DFT results

Calculations on 1T-VTe2 (P-3m1) (+3% uniaxial strain along [0001], other dimensions held) with r²SCAN+rVV10 yield a net magnetic moment of 0.44 μB/atom.
With HSE06@PBE, we obtain for HfZrO4 (P-4m2) (+0.8% uniaxial strain along [001]) a calculated smallest direct gap of 6.420 eV.
With PET-MAD-S 1.6 (machine-learned potential), we obtain for AgInTe2 (I-42d) an elastic constant C44 of 16.16 GPa, a Poisson's ratio (Hill average) of 0.378, a longitudinal speed of sound in a polycrystal of 3.068 km/s, a transverse speed of sound in a polycrystal of 1.361 km/s and an elastic Debye temperature of 141.1 K. Experiment gives it a longitudinal speed of sound of 3.159 km/s (diamond-like, ceramic, ultrasonic resonance interference), a transverse speed of sound of 1.5 km/s (at room temperature, by ultrasonic pulse-echo, on a polycrystal) and a Debye temperature of 156 K (calorimetric, low-temperature heat capacity).
Calculations on ZnSiN2 (P3m1) with PBE yield a lowest optical phonon at the zone centre (negative if imaginary) of 163.3 cm⁻¹.
With PBE, we obtain for In2BPSb2 (Imm2) a volume of 26.7 Å³/atom.
Calculations on Hf3TiO8 (P2/m) (at 3 GPa) with GW (G0W0@PBEsol) yield a calculated band gap of 4.07 eV.
With PBE+U, we obtain for CoIn2O4 (Fd-3m) a formation energy of -1.76 eV/atom.
With PET-OMAD-S (machine-learned potential), we obtain for Ga2AuBi3 (P6/mmm) a volume of 24.9 Å³/atom.